Calculated properties

Crystal  Case  Theory  Directionally averaged hole effective mass (harmonic mean) [mₑ]  Arithmetic mean of the Voigt and Reuss shear moduli [GPa]  VRH Young's modulus [GPa]  c11 [GPa]  c12 [GPa]  measured
zinc blende BP  at 10 gigapascals  PBEsol  0.279  175.4  409.7  389.8  113.7  BP (F-43m) at ambient pressure: shear modulus 136 GPa, Young's modulus 362 GPa (polycrystal, nanoindentation); BP (zincblende, F-43m) at ambient pressure: C11 315 GPa, C12 100 GPa (298 K, Brillouin scattering)